r²SCAN predicts that zinc-blende AlN (-3% strain along the [110] axis, no transverse cell relaxation) has a calculated smallest direct gap of 4.928 eV. Experiment gives AlN (F-43m) a smallest direct gap of 5.93 eV (film, spectroscopic ellipsometry).

LC-ωPBE predicts that Pb3MgSe4 (R-3m) has a calculated smallest direct gap of 5.518 eV.

PBEsol gives ordered Sn0.25Si0.75 (P-4m2) (remark: doubtful: the gap is so narrow that the bands may be crossed or inverted) a calculated smallest direct gap of 0.402 eV.

SOGGA predicts that K2TaNbO6 (Imm2) has a calculated smallest direct gap of 2.009 eV.